Calculated properties

formula & space group & case & method & result & experiment \\
\hline
bismuth sulphide (Bi2S3) & R-3m & at 300 K & r2SCAN+rVV10 & κ_lat (a axis) 3.6 W/m-K; κL along b 3.6 W/m-K; lattice thermal conductivity along [001] 1.1 W/m-K & Bi2S3 (Pnma): thermal conductivity = 0.8 W/(m K) (undoped bulk), thermal conductivity = 0.87 W/(m K) (polycrystal, 295 K) \\
Ca2Sb2S5 & P21/c & holes in the valence band & r2SCAN + SOC & (S²σ/τ)_max at room temperature 7.9 ×10¹⁰ W/(m K² s); (S²σ/τ)_max at T = 600 K 18 ×10¹⁰ W/(m K² s); (S²σ/τ)_max at T = 900 K 26 ×10¹⁰ W/(m K² s) & - \\